revPBE0 gives Sr2HfO4 (I4/mmm) (at 15 GPa) a calculated Eg of 6.15 eV. rev-vdW-DF2 predicts that KTaI6 (C2/m) has a calculated Eg of 0.82 eV. HSE gives Zn5Ir6Al (Immm) (-2% uniaxial strain along [100]) a calculated Eg of 0.00 eV. HSE predicts that CsNaVF2Br4 (I-4m2) has a calculated Eg of 2.59 eV. r²SCAN predicts that MgYPd4SnPb (C2/m) (at 10 GPa) has a calculated Eg of 0.00 eV. When unstrained ZnS (phase not stated) is measured, the band gap is 3.67 eV. GW (G0W0 from r²SCAN) predicts that 10H-ZnS (+2.25% shear strain between [11-20] and [1-100]) (remark: doubtful: the k-mesh, or the interpolation on it, may be too coarse) has a calculated Eg of 3.54 eV. LDA gives In3AlP3As (Pmm2) a calculated Eg of 0.57 eV. HSE predicts that CsNa2NbO4 (I-42m) has a calculated Eg of 5.44 eV. Experimentally, GaP (P63mc) has a band gap of 2.19 eV (nanostructure, film, 10 K, photoluminescence excitation). HSE predicts that 2H-GaP (+2.25% shear strain between [1-100] and [11-20]) has a calculated Eg of 2.00 eV. r²SCAN+D3(BJ) gives Hf2PtS6 (C2/m) (at 6 GPa) a calculated Eg of 0.93 eV. HSE predicts that Al2TiO5 (Pnnm) (+1% biaxial strain in the (010) plane) has a calculated Eg of 5.61 eV. PBE0-1/3 predicts that Hf2Sn2S5Se3 (P3m1) has a calculated Eg of 2.52 eV.